Simulation summary

1. Cs2NaCdF6 in Fm-3m, +1.2% biaxial strain in the (001) plane: r²SCAN lowest optical phonon at the zone centre (negative if imaginary) 70.49 cm⁻¹
2. CaBaSbBr in R$\bar{3}$m, no. 166: PBEsol (remark: without LO-TO splitting) highest zone-center phonon 179 cm-1
3. AlZn$_{3}$Li$_{2}$ in R$\bar{3}$m, no. 166: PET-MAD-S 1.6 (machine-learned potential) bulk modulus 57 GPa
4. GeTaSi$_{2}$C$_{3}$Sn in Cm, no. 8: HSE06 computed band gap 0.00 eV
5. InCu$_{3}$Sb$_{2}$ in I4/mmm, no. 139: PBEsol density of states within about 0.2 eV of the Fermi level 0.384 states/eV per atom
6. cristobalite-type BAsO4 in I-4, -2.4% biaxial strain in the (110) plane: HSE06 volume 11.3 Å³/atom [measured: unstrained BAsO4 (I-4): volume 11.26 Å³/atom (diffraction)]
7. PtSiO$_{3}$ in C2/m, no. 12: rVV10 shear modulus (Hill average) 22.68 GPa, Young's modulus (Hill average) 59.86 GPa, highest zone-centre vibration of the computed cell 849.7 cm⁻¹, Poisson's ratio (Hill average) 0.319
8. ZnTa$_{4}$GeC$_{2}$ in P$\bar{6}$m2, no. 187: TM formation energy -0.51 eV/atom
9. GaSc$_{2}$N$_{3}$ in Immm, no. 71, +2.4% biaxial (001) strain at constant perpendicular cell length: B3LYP computed band gap 2.42 eV
10. Ga$_{4}$P$_{2}$AsSb in Pmm2, no. 25: WC computed band gap 0.27 eV
11. Au$_{2}$NaKSe$_{2}$ in Amm2, no. 38: r²SCAN lowest optical phonon at the zone centre (negative if imaginary) 21.97 cm⁻¹, mean electronic relative permittivity 5.000, long-wavelength refractive index (mean over directions) 2.236
12. Cu$_{2}$MgGeTe$_{4}$ in I$\bar{4}$2m, no. 121: PBEsol (remark: doubtful: the gap is so narrow that the bands may be crossed or inverted) computed smallest direct gap 0.097 eV